Calculated properties

According to r²SCAN, Zr2Fe2Al in C2/m has a volume of 16.1 Å3/atom. According to HISS, HfZrIn in I4mm has a volume of 22.4 Å3/atom. Experiment gives WC (P-6m2) a volume of 10.38 Å³/atom (300 K, diffraction). At the OFR2 level, hexagonal tungsten carbide shows a volume of 10.4 Å3/atom. At the optB88-vdW level, In2LuAlS6 in R3 shows a volume of 21.7 Å3/atom. At the SCAN+rVV10 level, CdGe2ZnO4 in Pm shows a volume of 14.0 Å3/atom. At the r²SCAN level, RbIF in I4/mmm shows a volume of 30.5 Å3/atom. According to GGA-PBEsol, BaSrCrTaO6 in F-43m (remark: not the ground state) has a volume of 12.4 Å3/atom. At the HSE level, Sn3Si2Ge in Imm2 (-1% (001) biaxial strain) shows a volume of 27.1 Å3/atom. At the r²SCAN level, In2AlAs2N in Imm2 shows a volume of 21.2 Å3/atom. At the r²SCAN level, Ba5SrZrO8 in Immm shows a volume of 20.3 Å3/atom. Experiment gives CuGaS2 (I-42d) a volume of 18.75 Å³/atom (diffraction). At the LDA level, chalcopyrite copper gallium sulfide shows a volume of 18.0 Å3/atom. According to BLYP, RuGe2 in C2/m (+0.5% [100] uniaxial strain) has a volume of 17.2 Å3/atom. According to GGA-PBEsol, molybdenum diphosphide in C2/m (+1.5% (001) biaxial strain) has a volume of 14.6 Å3/atom. According to HSE, MgHgSn2AsP3 in P1 has a volume of 25.8 Å3/atom. According to r²SCAN, MgHgO2 in Pmmn has a volume of 12.4 Å3/atom. According to PET-OMAD-S (machine-learned potential), RhPdCuAl in F-43m (+1% (111) biaxial strain) has a volume of 13.2 Å3/atom.